| Crystal | Symmetry | Functional | Result | experimental value |
|---|---|---|---|---|
| Ba3SeO6 | R-3 | HSEsol | theoretical least direct gap 4.96 eV; theoretical band gap with spin-orbit coupling 4.95 eV; density 6.39 g/cm³; energy above competing phases -19 meV/atom | - |
| TiGeTe6 | C2/m | HSE06 | theoretical least direct gap 0.76 eV | - |
| Cu4TiTe4 | P-43m | HSE06 | theoretical least direct gap 1.73 eV | - |
| Ba5Bi3F | Pnma | HSE06 | theoretical least direct gap 1.32 eV | - |
| Ag2PbTe2S | Cmc2_1 | HSE06 | theoretical least direct gap 0.15 eV | - |
| LaSiBO5 | P31 | r²SCANh | theoretical least direct gap 6.67 eV; theoretical band gap with spin-orbit coupling 6.65 eV; density 4.66 g/cm³; energy above competing phases -28 meV/atom | - |
| CsGaSe3 | P2_1/c | HSE06 | theoretical least direct gap 2.80 eV | band gap = 2.17 eV (monoclinic, one-dimensional chains with diselenide units, powder, UV/vis diffuse reflectance) |
| ScInS3 | I4_1/amd | HSE06 | theoretical least direct gap 2.44 eV | - |
| TlNbO4 | P2/c | HSE06 | theoretical least direct gap 3.68 eV; theoretical band gap with spin-orbit coupling 3.56 eV | - |
| MnTi2S6 | P-31m | HSE06 | theoretical least direct gap 0.90 eV | - |
| BaSrFe4O8 | P-31m | r²SCANh | theoretical least direct gap 4.20 eV; density 4.64 g/cm³; energy above competing phases -17 meV/atom | - |
| SrTeO4 | P21/c | HSE06 | theoretical least direct gap 4.39 eV | - |
| sphalerite-type cadmium telluride | - | HSE06+D3 | theoretical least direct gap 1.69 eV; density 5.96 g/cm³; energy above competing phases -250 meV/atom | band gap = 1.51 eV (single crystal, 300 K, optical absorption), density = 5.857 g/cm³ (cubic, 298 K, X-ray cell volume) |
| MnPt2Se6 | C2/m | HSE06 | theoretical least direct gap 0.70 eV | - |
| RaMo3O10 | P2_1/c | r²SCANh | theoretical least direct gap 3.72 eV; theoretical band gap with spin-orbit coupling 3.69 eV; density 5.62 g/cm³; energy above competing phases -3 meV/atom | - |
| Cu2WTe4 | I-42m | r²SCAN+rVV10 | theoretical least direct gap 0.92 eV | - |
| stannite Cu2CdSiTe4 | I-42m | HSEsol | theoretical least direct gap 1.34 eV; density 5.93 g/cm³; energy above competing phases -13 meV/atom | density = 5.86 g/cm³ (stannite, 300 K, X-ray) |
| ZnBeO2 | Pna2_1 | HSE06 | theoretical least direct gap 4.78 eV; density 4.90 g/cm³; energy above competing phases 35 meV/atom | - |
| Sn2Te5 | C2/m | HSE06 | theoretical least direct gap 0.95 eV; theoretical band gap with spin-orbit coupling 0.68 eV | - |
| AgMg2InSe4 | Pmn2_1 | HSE06 | theoretical least direct gap 2.23 eV | - |
| chalcopyrite CaGeN2 | - | r²SCANh | theoretical least direct gap 4.09 eV; density 4.47 g/cm³; energy above competing phases 9 meV/atom | - |
| AuCrSe2 | R3m | HSE06 | theoretical least direct gap 1.53 eV; theoretical band gap with spin-orbit coupling 0.77 eV | - |
| Li2BaSiS4 | I-42m | HSE06 | theoretical least direct gap 3.69 eV | - |
| MoTeSe | P-3m1 | HSE06 | theoretical least direct gap 1.62 eV | - |